Calculated properties

cubic Pb2FeNbO6 [Fm-3m, no. 225] by TPSS (remark: not the ground state) -> largest local spin magnetic moment μ_spin 4.034 μB [experiment: PbFe0.5Nb0.5O3 (alloy, rhombohedral perovskite, R3): ordered moment 2.55 μB (polycrystal, for Fe, 4.2 K, neutron diffraction)]
defect chalcopyrite manganese selenogallate, 90° spiral magnetic order by PBEsol -> largest local spin magnetic moment μ_spin 4.155 μB, relative total energy (ferromagnetic start = 0) -7.306 meV per Mn atom [experiment: MnGa2Se4 (I-4): ordered moment 4.8 μB (for Mn, neutron powder diffraction at 4.2 and 3 K)]
monoclinic BaFe2Sb4O14 [C2/c, no. 15] by HSE06 -> largest local spin magnetic moment μ_spin 4.125 μB
tetragonal copper nitroprusside (FeCuC5N6O), ε_biax = +0.8% in the (110) plane by r2SCAN -> largest local spin magnetic moment μ_spin 0.706 μB, energy relative to the unstrained structure 0.411 meV atom⁻¹, average in-plane normal stress (+ tensile, − compressive) 0.719 GPa
triclinic Cd2Mn2SSe3 [P1, no. 1] by LDA+U -> largest local spin magnetic moment μ_spin 4.293 μB
triclinic C10H24Cu2N4O8 [P-1, no. 2] by LDA (remark: not the ground state) -> largest local spin magnetic moment μ_spin 0.000 μB
Cs2NaMnH6 [P-3m1], -3% biaxial strain in the (0001) plane by mBJ -> largest local spin magnetic moment μ_spin 1.842 μB
orthorhombic MnRhAsO [Pmmn, no. 59], ferromagnetic alignment by LDA -> largest local spin magnetic moment μ_spin 2.722 μB
cubic Mg3Ni20B6 [Fm-3m, no. 225] by PBE -> largest local spin magnetic moment μ_spin 0.000 μB
wolframite-type nickel(II) molybdate [P2/c, no. 13] by PBEsol -> largest local spin magnetic moment μ_spin 1.454 μB, median optical excitation energy 2.714 eV [experiment: NiMoO4 (C2/m): ordered moment 1.62 μB (for Ni, 1.5 K, neutron powder diffraction)]
hexagonal EuPt2C [P6_222, no. 180] by PBE+U -> largest local spin magnetic moment μ_spin 6.700 μB
orthorhombic CsLiFeS2 [Cmme, no. 67], ferromagnetic alignment by r2SCAN -> largest local spin magnetic moment μ_spin 3.362 μB
monoclinic CrMn2Br6 [C2/m, no. 12] by LDA -> largest local spin magnetic moment μ_spin 4.593 μB
triclinic W3FeS4 [P-1, no. 2] by r2SCAN -> largest local spin magnetic moment μ_spin 3.334 μB
trigonal VSn2PtSe8 [P3m1, no. 156], uniaxially strained by -0.8% along [0001] by HSEsol -> largest local spin magnetic moment μ_spin 1.591 μB
tetragonal Sc3CoIn2 [P4/mmm, no. 123], under an applied pressure of 5 GPa by r2SCAN (remark: doubtful) -> largest local spin magnetic moment μ_spin 1.344 μB